First-principles data

We ran DFT (r2SCAN) on AuCu3-type YTl3 and found that its mean atomic volume is 26.3 Å³/atom. When it is measured, the volume is 25.71 Å³/atom (diffraction).
When a 2D form of Pt3TeS2Se3 (-1% in-plane biaxial strain) is calculated with PBE0@PBE, the CBM depth below vacuum is 3.83 eV.
When Ba2SrSO6 [Fm-3m, No. 225] is calculated with PET-MAD-S 1.6 (machine-learned potential), the bulk modulus K is 125 GPa.
We ran rVV10 on Mo3TiS5Se3 [P3m1, No. 156] and found that its density ρ is 5.167 g/cc, its mean nearest-neighbour distance is 2.479 Å, its lattice constant a is 3.351 Å, its lattice parameter c is 24.22 Å and its average distance from the Mo site to its 6 nearest neighbors is 2.504 Å.
We ran DFT (r2SCAN) on B11 ZrAg and found that its mean atomic volume is 20.0 Å³/atom. Experimentally, it has a volume of 19.85 Å³/atom (diffraction).
When a sheet of Sb2Se2Te (+1.6% biaxial strain in its plane) is calculated with PBE+D3(BJ) (remark: doubtful), the IP is 5.46 eV.
We ran DFT (LDA) on Y3NiAlS7 [P63] (spins ferromagnetic) and found that its largest on-site spin moment is 1.118 μB.
When SrCaCu2S4 [P4/mmm, No. 123] is calculated with SevenNet-l3i5 (machine-learned potential), the ΔEf is -1.03 eV/atom.
When CoCuGe2 [Pmn21, No. 31] is calculated with DFT (PBEsol), the near-Fermi-level density of states (DOS, window half-width ≈ 0.2 eV) is 0.464 states/eV per atom.
We ran PBE+D3(BJ) on TaMo3Se8 [Imm2, No. 44] (biaxially strained by +0.5% in the (010) plane) and found that its mean atomic volume is 20.2 Å³/atom.
When Pb6S5Se [P-3m1, No. 164] (biaxially strained by +1.5% in the (0001) plane) is calculated with DFT (r2SCAN), the computed band-gap energy is 0.62 eV.
When alpha-cristobalite GeO2 [P41212, No. 92] (biaxially strained by -1.6% in the (001) plane) is calculated with DFT (PBE), the mean atomic volume is 15.3 Å³/atom. Measurements on unstrained GeO2 (P42/mnm) find a volume of 9.26 Å³/atom (diffraction).